Calculated properties

Within r²SCAN, Nb₅B₃C in Cmcm, no. 63 is found to have a ρ of 7.62 g/cm^3, an E_hull (compound itself excluded from the hull) of 85 meV/atom, a cohesion energy of 7.16 eV/atom and a DOS at EF of 0.33 per eV per atom. a CdSn₃P₈(022̄1) slab in R3̄, no. 148 was studied in PBEsol, where its specific surface energy equals 0.48 J m-2. When HfN (Fm-3m) is measured, the resistivity is 33 μΩ cm (295 K, handbook value). rock-salt HfN was studied in r²SCAN, where its electrical resistivity at 300 K equals 15.7 μΩ-cm. Within HSE06, CsLuS₂ in P3̄m1, no. 164 is found to have a calculated VBM–CBM gap of 3.19 eV. Within PBEsol, YB₅C in P4mm, no. 99 is found to have a ρ of 3.92 g/cm^3 and a DOS at EF of 0.26 per eV per atom. Within r²SCAN, Pb₂(BO₃)F in R3, no. 146 is found to have a magnetic moment of 0.00 Bohr magnetons per atom. Measurements on MoO3 (Pnma) find a static permittivity of 17 (at 1 kHz). MoO₃ in Cmcm, no. 63 was studied in r2SCAN+rVV10, where its static dielectric constant ε0 equals 68.6. Sb₂SeI in P3̄m1, no. 164 was studied in rev-vdW-DF2, where its ρ equals 5.73 g/cm^3, its E_hull (compound itself excluded from the hull) equals 26 meV/atom and its DOS at EF equals 0.01 per eV per atom.